DFT results

| Formula | Space group | Functional | Result | experimental value |
|---|---|---|---|---|
| LaPtIn | P-62m, hexagonal | r²SCAN+rVV10 | net magnetic moment 0.0 μB per atom | - |
| ZnTe:Ag ([Ag] = 10^20.7 cm⁻³, growth temperature 1000 °C, anion share 1) | - | HSE (33% exchange) defect energies with mass action | log10 of the holes per cm³ 20.07; log10 of the compensating charge per cm³ 19.3; log10 of the solubility per cm³ 19.92; supersaturation 0.166 eV | - |
| +0.5% strained H–Si(NH)–NH–Si–Cl dimer structure | - | VASP (PBE, half hole) | N 1s shift -0.88 eV; Si 2p shift of the left atom 0.80 eV | - |
| BaNpO3 | Pm-3m, cubic | r2SCAN meta-GGA | volume 17 Å³ per atom | - |
| ThNi | Cmcm, orthorhombic | r²SCAN+rVV10 | volume 21 Å³ per atom | ThNi (Pnma): volume = 21.84 Å³/atom (diffraction) |
| LaPtPb | P-62m, hexagonal | r²SCAN+rVV10 | net magnetic moment 0.0 μB per atom | - |
| SrAu2Si2 | I4/mmm | DFT (PBE) | volume 20 Å³ per atom | volume = 19.36 Å³/atom (diffraction) |
| MgRuSi | P4/nmm, tetragonal | r2SCAN meta-GGA | net magnetic moment 0.0 μB per atom | - |
| YRh2Si2 | I4/mmm, tetragonal | r2SCAN meta-GGA | volume 16 Å³ per atom | - |
| Si: the Si(001) surface with 1 O, 1 Si and 1 H added, structure d95415 | - | Our DFT code (PBEsol) | energy from the start -0.28 eV | - |
| CaZnO2 | R-3m | r2SCAN meta-GGA | formation energy -2.3 eV per atom | - |
| scheelite ErVO4 | - | r2SCAN meta-GGA | depth of the self-trapped hole's level 1.05 eV; hole self-trapping energy 0.28 eV | - |